Computed values

Within DFT-PBEsol, BP₂Sc (P3̄m1, trigonal) (P = 7.5 GPa) is found to have a calculated energy band gap of 0.00 eV. GaIn₂N₃ (Cmc2₁, orthorhombic) was studied in DFT-PBE, where its calculated energy band gap equals 0.21 eV. Within vdW-DF-cx, Ir₃La (R3̄m, rhombohedral) (uniaxial strain ∥ [11̄00]: +1%) is found to have a calculated energy band gap of 0.00 eV. In the lab, unstrained Ir3La (R-3m) shows a band gap of 0 eV (a metal, no gap). Within HSEsol, a 2D sheet of PbSc₂Te₄ is found to have a calculated energy band gap of 1.32 eV. Within PBE0, BaCaHf₂O₆ (I4mm, tetragonal) is found to have a calculated energy band gap of 6.16 eV. fluorite CdF2 (Fm-3m) was studied in DFT-PBEsol, where its calculated energy band gap equals 2.82 eV. Measurements on it find a band gap of 8.0 eV (approximate). Within PBE+D3, AgCuO (Cmme, orthorhombic) (P = 2.5 GPa) (remark: doubtful: it relaxed to a cell whose proportions differ from the given one's by over 8%) is found to have a calculated energy band gap of 0.38 eV. Within DFT-HSE06, As₃GaIn₂ (Imm2, orthorhombic) (lattice parameters set to In₂GaP₃ values) is found to have a calculated energy band gap of 1.32 eV. CSZn₃ (R32, rhombohedral) was studied in HSE06@PBE, where its calculated energy band gap equals 2.32 eV. P₂PbSi (R3m, rhombohedral) (P = 3 GPa) was studied in DFT-HSE06, where its calculated energy band gap equals 0.15 eV. Within HSE06@PBE, alpha-Ga2O3 (R-3c) is found to have a calculated energy band gap of 3.96 eV. When Ga2O3 (R-3c) is measured, the band gap is 5.1 eV (α, corundum). GaInO₃ (R3̄, rhombohedral) was studied in HSEsol, where its calculated energy band gap equals 3.28 eV. Measurements on GaInO3 (β-Ga2O3 type, C2/m) find a band gap of 3.3 eV (approximate). Ga₄S₃Se (Pm, monoclinic) was studied in GW (G0W0@PBE), where its calculated energy band gap equals 2.72 eV. SbSeI (antimony selenoiodide) (Pnma, orthorhombic) (-1.2% isotropic strain within the (100) plane) was studied in PBE+D3(BJ), where its calculated energy band gap equals 1.30 eV. When unstrained SbSeI (Pnma) is measured, the band gap is 1.66 eV (indirect). iron phosphate-II was studied in DFT-HSE06, where its calculated energy band gap equals 2.45 eV. wurtzite AlN (P63mc) (at 9 GPa) was studied in HSEsol, where its calculated energy band gap equals 5.73 eV. Experimentally, AlN (hexagonal, P63mc) at ambient pressure has a band gap of 6.3 eV. 3R-molybdenum disulfide was studied in PBE+D3(BJ), where its calculated energy band gap equals 0.76 eV. Within LAK, O₅TaV (Cmmm, orthorhombic) (remark: doubtful: so small a gap may close between the k-points) is found to have a calculated energy band gap of 0.02 eV. Within DFT (LDA), Ba2ZrTiO6 (Fm-3m) (at 15 GPa) is found to have a calculated energy band gap of 2.43 eV. Experiment gives Ba2ZrTiO6 (alloy, Pm-3m) at ambient pressure a band gap of 3.3 eV (diffuse reflectance). ZnO (zinc oxide) (P4₂/mnm, tetragonal) was studied in DFT-PBE, where its calculated energy band gap equals 0.74 eV. Experimentally, ZnO (P63mc) has a band gap of 3.35 eV (300 K). Within GW (G0W0@PBE), LiNaO₆Ta₂ (R3, rhombohedral) (uniaxial strain ∥ [112̄0]: -4.5%) is found to have a calculated energy band gap of 4.78 eV. MgO₄Zn₃ (Cc, monoclinic) was studied in PW91, where its calculated energy band gap equals 1.32 eV. When MgO4Zn3 (alloy, P63mc) is measured, the band gap is 3.83 eV (film, optical absorption). Within DFT-HSE06, S₄TiZr (P3̄m1, trigonal) (sheared by +1.8% between the [0001] and [11̄00] axes) (remark: doubtful: the step to a band edge, which was taken from another method's bands, may not hold here) is found to have a calculated energy band gap of 0.77 eV. Within r2SCANh, CuSScTe (Pmm2, orthorhombic) is found to have a calculated energy band gap of 0.31 eV. Within DFT (LDA), BiCo₂CuO₄ (C2/m, monoclinic) (P = 15 GPa) is found to have a calculated energy band gap of 0.00 eV. Al₃As₂Sb (P3m1, trigonal) was studied in GW (G0W0@PBE), where its calculated energy band gap equals 1.14 eV. Within DFT-PBEsol, Ag₂Al₂Au₃Cu₂ (P3m1, trigonal) (lattice parameters set to Au₃Ag₂Cu₂In₂ values) is found to have a calculated energy band gap of 0.00 eV. Within DFT-PBEsol, O₆SnSr₂Ti (P4/mmm, tetragonal) (uniaxial strain ∥ [100]: -0.5%) is found to have a calculated energy band gap of 2.90 eV. Cd₃Lu (Fm3̄m, cubic) (P = 3 GPa) was studied in DFT-r2SCAN, where its calculated energy band gap equals 0.00 eV. Within DFT-HSE06, fluorite titanium dioxide (Fm3̄m, cubic) (P = 6 GPa) is found to have a calculated energy band gap of 2.65 eV. Experimentally, TiO2 (phase not stated) at ambient pressure has a band gap of 3.2 eV (pure). CdMg₂O₆Zn₃ (Cm, monoclinic) (uniaxial strain ∥ [010]: -1.5%) was studied in vdW-DF-cx, where its calculated energy band gap equals 1.25 eV. Within DFT-r2SCAN, CoNi₂PdSi₈ (Cm, monoclinic) (-0.8% isotropic strain within the (010) plane) is found to have a calculated energy band gap of 0.00 eV.